DFT results

SCAN+rVV10 gives beta-cristobalite silica (I-42d) (+2.4% biaxial strain in the (100) plane, other dimensions held) a theoretical bandgap energy of 6.2 eV. Experimentally, unstrained SiO2 (amorphous) has a band gap of 9.1 eV. PET-MAD-S 1.6 (machine-learned potential) predicts that AgAu4Sb (C2/m) (remark: doubtful: it relaxed to a cell whose proportions differ from the given one's by over 8%) has a lowest Γ-point phonon frequency excluding acoustic modes (imaginary reported as negative) of 36.01 cm-1. r²SCAN+D3(BJ) predicts that Bi2Te3-type indium(III) telluride (R-3m) (at 2 GPa) has a volume per atom of 29 Å³ per atom. When In2Te3 (F-43m) at ambient pressure is measured, the volume is 35.18 Å³/atom (diffraction). PET-OMat-S (machine-learned potential) predicts that Hg2Zn5Se2Te5 (R3m) has a lowest Γ-point phonon frequency excluding acoustic modes (imaginary reported as negative) of 18.10 cm-1. PET-OMat-S (machine-learned potential) predicts that Zn2Pd4Sc3 (C2/m) has a volume per atom of 17 Å³ per atom. MACE-MPA-0 (machine-learned potential) predicts that Zr6CSb (R-3) has a Hill-averaged shear modulus G_H of 42.00 GPa, a Young's modulus (Voigt–Reuss–Hill average) of 111.4 GPa, an elastic stiffness c11 of 172.7 GPa, an elastic stiffness c12 of 78.64 GPa, an elastic stiffness c13 of 72.46 GPa and an elastic stiffness c33 of 172.2 GPa. PBEsol predicts that PbO (Fm-3m) (on the lattice of BaO) has a Hill-averaged shear modulus G_H of 21.33 GPa, a Young's modulus (Voigt–Reuss–Hill average) of 53.64 GPa, an elastic stiffness c11 of 50.75 GPa, an elastic stiffness c12 of 29.90 GPa, an elastic stiffness c44 of 34.32 GPa and a ν_VRH of 0.257. PBEsol gives SmCsO2 (R-3m) a DOS near E_F (about ±0.2 eV) of 1.629 states/eV per atom, an average Fermi velocity of 0.528 10⁵ m/s, a spin polarisation in the vicinity of the Fermi level of 100 % and a maximum local spin moment of 5.036 μB.